GW (G₀W₀@PBE) run on antifluorite Be2C, -3% biaxial strain parallel to (001) finished: calculated band gap = 1.8 eV
PBEsol run on LaLiSi3 [I4mm, No. 107] finished: calculated band gap = 0.0 eV
PBE run on ordered Sc0.5In0.5N [R-3m, No. 166] finished: calculated band gap = 1.0 eV
GW (G₀W₀@PBE) run on zinc-blende GaP, at a pressure of 4 GPa finished: calculated band gap = 2.1 eV; vs experiment: GaP (F-43m) at ambient pressure: band gap 2.2 eV (surface-barrier photoresponse)
r2SCAN run on WC-type TaAs finished: calculated band gap = 0.0 eV
vdW-DF-C09 run on TiCd [P4/nmm, No. 129] finished: calculated band gap = 0.0 eV
HSE06@PBE run on rock-salt SrS [Fm-3m, No. 225], under biaxial strain of +1.5% in the (001) plane, other dimensions fixed finished: calculated band gap = 3.5 eV; vs experiment: unstrained SrS (Fm-3m): band gap 4.1 eV (298 K)
HSE06@PBE run on tetragonal SrC2 finished: calculated band gap = 2.9 eV
GW (G₀W₀@PBE) run on Al2AsSb [P-4m2], -1.2% uniaxial strain along [001] finished: calculated band gap = 1.3 eV
LDA (VWN) run on marcasite-type FeSe2 [Pnnm], +1% uniaxial strain along [001] finished: calculated band gap = 0.3 eV; vs experiment: unstrained FeSe2 (Pnnm): band gap 0.9 eV
GW (G₀W₀@PBE) run on c-BN, under biaxial strain of +1% in the (001) plane, other dimensions fixed finished: calculated band gap = 5.9 eV; vs experiment: unstrained BN (zinc blende, F-43m): band gap 6.1 eV (indirect)
LDA run on CuZn2O3 [I4/mmm, No. 139] finished: calculated band gap = 0.0 eV
GW (G₀W₀@PBE) run on zinc-blende BSb finished: calculated band gap = 1.1 eV
PBEsol0 run on wurtzite AlN, ε = +2.4% along [1-100], all other strain components zero finished: calculated band gap = 5.9 eV; vs experiment: unstrained AlN (2H, P63mc): band gap 6.2 eV (300 K)
WC run on 3R-CuGaO2 finished: calculated band gap = 0.9 eV; vs experiment: band gap 2.55 eV (powder, optical absorption)
LDA run on TiPtSi [Pnma, No. 62] finished: calculated band gap = 0.0 eV
LDA run on ordered Ga0.5Al0.5N [P4/mmm, No. 123], [001] axis strained uniaxially by -1% finished: calculated band gap = 1.1 eV
PBE run on perovskite KTaO3, at a pressure of 10 GPa finished: calculated band gap = 2.2 eV; vs experiment: KTaO3 (Pm-3m): band gap 3.6 eV (n-type)
PBE run on B1 NaH finished: calculated band gap = 3.8 eV
HSE06@PBE run on lonsdaleite Si, [1-100]–[11-20] shear strain: +2.25% finished: calculated band gap = 0.7 eV; vs experiment: unstrained Si (4-layer polytype, P63/mmc): band gap 1.2 eV (optical transmission)
HSE06@PBE run on antifluorite Li2Se, [111] axis strained uniaxially by -1% finished: calculated band gap = 3.7 eV
GW (G₀W₀@PBEsol) run on rock-salt NaBr finished: calculated band gap = 6.7 eV; vs experiment: band gap 7.7 eV (single crystal)
PBE run on CdMgS2 [R3m] finished: calculated band gap = 1.9 eV
GW (G₀W₀@PBE) run on MgO [Fm-3m, No. 225], +2% biaxial strain parallel to (111) finished: calculated band gap = 6.6 eV; vs experiment: unstrained MgO (Fm-3m): band gap 7.8 eV (direct)